{"formula": "TiSiC2", "sg": "P-4m2, tetragonal", "xc": "PBEsol0", "computed E_gap [eV]": 2.26}
{"formula": "AgCu2Al", "sg": "P-3m1", "xc": "RPBE", "D(E) averaged from about 0.2 eV below to about 0.2 eV above EF [states/eV per atom]": 0.284, "mean Fermi speed [10⁵ m/s]": 8.114}
{"formula": "YScAlN3", "sg": "P3m1", "xc": "PBEsol", "remark": "without LO-TO splitting", "ω_max(Γ) [cm-1]": 660}
{"formula": "VNbCS", "sg": "R3m, rhombohedral", "xc": "PBEsol", "bulk resistivity × MFP, directional mean [10⁻¹⁶ Ω m²]": 12.22, "in-plane ρ0 × λ (⊥ c) [10⁻¹⁶ Ω m²]": 9.535, "ρ0λ along c [10⁻¹⁶ Ω m²]": 27.92, "Poisson's ratio νH in the Hill approximation": 0.278, "polycrystalline longitudinal sound velocity [km/s]": 7.417, "transverse sound velocity vt of the polycrystalline aggregate [km/s]": 4.116}
{"formula": "TaW3", "sg": "Pm-3m, cubic", "xc": "PET-OMAD-S (machine-learned potential)", "wavenumber of the lowest-lying optical phonon at the Brillouin zone centre (negative if imaginary) [cm-1]": 88.66}
{"formula": "NbTaMo2", "sg": "Cmmm", "xc": "PET-OMat-S (machine-learned potential)", "arithmetic mean of the Voigt and Reuss shear moduli [GPa]": 59.15, "Hill-averaged Young's modulus [GPa]": 162.6, "Poisson's ratio νH in the Hill approximation": 0.374, "polycrystalline longitudinal sound velocity [km/s]": 5.073, "transverse sound velocity vt of the polycrystalline aggregate [km/s]": 2.275, "θD from the mean sound velocity [K]": 297.6}
{"formula": "hcp Hf", "case": "at 4.5 GPa", "xc": "PET-OMAD-S (machine-learned potential)", "remark": "without LO-TO splitting", "ω_max(Γ) [cm-1]": 130}
{"formula": "alpha-AlH3", "xc": "GW (G₀W₀@PBE)", "computed lowest direct bandgap [eV]": 4.706, "expt.": "optical gap 3.72 eV (powder, UV-vis diffuse reflectance absorption edge)"}
{"formula": "CaMg2As2", "sg": "P-3m1, trigonal", "xc": "PET-OMat-S (machine-learned potential)", "directionally averaged lattice thermal conductivity κL at room temperature [W m⁻¹ K⁻¹]": 5.366, "300 K lattice thermal conductivity (LTC) transverse to the c axis [W m⁻¹ K⁻¹]": 5.674, "lattice thermal conductivity in the c direction at room temperature [W m⁻¹ K⁻¹]": 4.750, "κl,avg (300 K, no isotope scattering) [W m⁻¹ K⁻¹]": 5.427}
{"formula": "InGaN2", "sg": "R3m", "xc": "LDA", "heat of formation [eV/atom]": -0.42}
{"formula": "GaBPSb", "sg": "P3m1, trigonal", "xc": "PBEsol", "remark": "doubtful", "low-frequency dielectric constant": 12.3}
{"formula": "NbFeSb", "sg": "F-43m", "case": "at 12 GPa", "xc": "PBEsol", "bulk elastic modulus [GPa]": 236}
{"formula": "GaAlBP3", "sg": "P3m1, trigonal", "xc": "PBEsol", "cell parameter a [Å]": 3.629, "cell length c [Å]": 9.100, "D_calc [g/cm^3]": 3.207, "mean nearest-neighbour distance [Å]": 2.163}
{"formula": "GaAl2N3", "sg": "I-4m2", "xc": "PBEsol", "bulk elastic modulus [GPa]": 198}
{"formula": "3R-CuGaO2", "xc": "PBEsol", "stiffness matrix element C33 [GPa]": 497.3, "stiffness matrix element C44 [GPa]": 30.26, "Poisson's ratio νH in the Hill approximation": 0.335, "polycrystalline longitudinal sound velocity [km/s]": 6.305, "transverse sound velocity vt of the polycrystalline aggregate [km/s]": 3.138, "θD from the mean sound velocity [K]": 472.2}
{"formula": "B2 MgAg", "sg": "Pm-3m", "xc": "EAM (force field)", "volume per atom [Å3/atom]": 19.7, "expt.": "volume 17.64 Å³/atom (diffraction)"}
{"formula": "Pb3CdTe4", "sg": "R-3m, rhombohedral", "xc": "PET-OMAD-S (machine-learned potential)", "arithmetic mean of the Voigt and Reuss shear moduli [GPa]": 16.30, "Hill-averaged Young's modulus [GPa]": 43.37, "stiffness matrix element C11 [GPa]": 61.56, "stiffness matrix element C12 [GPa]": 32.27, "stiffness matrix element C13 [GPa]": 34.87, "stiffness matrix element C33 [GPa]": 56.01}
{"formula": "MoGe", "sg": "P-6m2, hexagonal", "xc": "PET-OMAD-S (machine-learned potential)", "volume per atom [Å3/atom]": 15.5}
{"formula": "zinc-blende AlAs", "sg": "F-43m, cubic", "xc": "GW (G₀W₀@PBE)", "computed E_gap [eV]": 2.04, "expt.": "band gap 2.16 eV (cubic, indirect)"}
{"formula": "AuCu2", "sg": "Fd-3m, cubic", "xc": "PBEsol", "D(E) averaged from about 0.2 eV below to about 0.2 eV above EF [states/eV per atom]": 0.339}
{"formula": "face-centered cubic Al", "case": "[110] axis strained by +1%, remaining dimensions unchanged", "xc": "PBEsol", "electrical resistivity at 300 K [micro-ohm cm]": 2.4, "expt.": "unstrained Al (Fm-3m): resistivity 2.8 μΩ cm (293 K)"}
{"formula": "hexagonal NbB2", "case": "(11-20) in-plane biaxial strain of +2%", "xc": "PBEsol", "remark": "without LO-TO splitting", "ω_max(Γ) [cm-1]": 812}
{"formula": "LiF", "sg": "Fm-3m", "case": "at 4.5 GPa", "xc": "PBEsol", "cell parameter a [Å]": 3.942, "D_calc [g/cm^3]": 2.812, "mean nearest-neighbour distance [Å]": 1.971, "shortest F–X distance (X in the first shell) [Å]": 1.971, "maximum first-shell bond length around fluorine [Å]": 1.971, "change in cell volume [%]": -5.272, "expt.": "LiF (Fm-3m) at ambient pressure: a = 4.028 Å (single crystal, equal to 2d of 200 planes); LiF (rock-salt, Fm-3m) at ambient pressure: density 2.6 g/cm³"}
{"formula": "MgHgS2", "sg": "P-4m2", "xc": "MS2", "volume per atom [Å3/atom]": 24.3}
{"formula": "wurtzite AlN", "sg": "P63mc", "case": "-2% biaxial strain in the (0001) plane", "xc": "PET-OMat-S (machine-learned potential)", "directionally averaged lattice thermal conductivity κL at room temperature [W m⁻¹ K⁻¹]": 328.9, "300 K lattice thermal conductivity (LTC) transverse to the c axis [W m⁻¹ K⁻¹]": 339.6, "lattice thermal conductivity in the c direction at room temperature [W m⁻¹ K⁻¹]": 307.5, "κl,avg (300 K, no isotope scattering) [W m⁻¹ K⁻¹]": 329.4, "expt.": "unstrained AlN (P63mc): thermal conductivity 285 W/(m K) (300 K), thermal conductivity 285 W/(m K) (295 K); unstrained AlN (wurtzite, P63mc): thermal conductivity 180 W/(m K) (ceramic)"}
{"formula": "Pd", "sg": "Fm-3m, cubic", "case": "shear strain of +2.25% between the [110] and [001] directions", "xc": "PBE", "D(E) averaged from about 0.2 eV below to about 0.2 eV above EF [states/eV per atom]": 2.089, "mean Fermi speed [10⁵ m/s]": 2.953, "Drude plasma energy ħω_p averaged over directions [eV]": 7.473, "bulk resistivity × MFP, directional mean [10⁻¹⁶ Ω m²]": 4.106, "expt.": "unstrained Pd (Fm-3m): plasma energy 6.5 eV (crystalline, Drude fit)"}
{"formula": "PtCuAl", "sg": "Imm2", "xc": "LDA", "transverse sound velocity vt of the polycrystalline aggregate [km/s]": 2.363, "θD from the mean sound velocity [K]": 335.8}
{"formula": "Ti", "sg": "Fm-3m", "case": "at 8 GPa", "xc": "r²SCAN", "D(E) averaged from about 0.2 eV below to about 0.2 eV above EF [states/eV per atom]": 1.457, "mean Fermi speed [10⁵ m/s]": 3.816, "Drude plasma energy ħω_p averaged over directions [eV]": 6.120, "bulk resistivity × MFP, directional mean [10⁻¹⁶ Ω m²]": 5.458, "expt.": "Ti (P63/mmc) at ambient pressure: plasma energy 2.52 eV (Drude fit by eye to infrared optical constants)"}
{"formula": "MoZr2C2N", "sg": "P3m1", "xc": "PBEsol", "in-plane ρ0 × λ (⊥ c) [10⁻¹⁶ Ω m²]": 14.26, "ρ0λ along c [10⁻¹⁶ Ω m²]": 24.39, "Poisson's ratio νH in the Hill approximation": 0.241, "polycrystalline longitudinal sound velocity [km/s]": 8.102, "transverse sound velocity vt of the polycrystalline aggregate [km/s]": 4.731, "θD from the mean sound velocity [K]": 690.3}
{"formula": "HgZnSeTe", "sg": "R3m, rhombohedral", "xc": "HSE06", "computed lowest direct bandgap [eV]": 0.285}
{"formula": "CoB", "sg": "Pm-3m, cubic", "xc": "RPBE", "computed E_gap [eV]": 0.00, "expt.": "CoB (Pnma): band gap 0 eV (a metal, no gap)"}
{"formula": "Mo3Cu", "sg": "Pm-3m, cubic", "xc": "PBEsol", "D_calc [g/cm^3]": 10.22, "mean nearest-neighbour distance [Å]": 2.723, "cell parameter a [Å]": 3.851, "avg. NN distance at the Cu site (12 neighbors) [Å]": 2.723}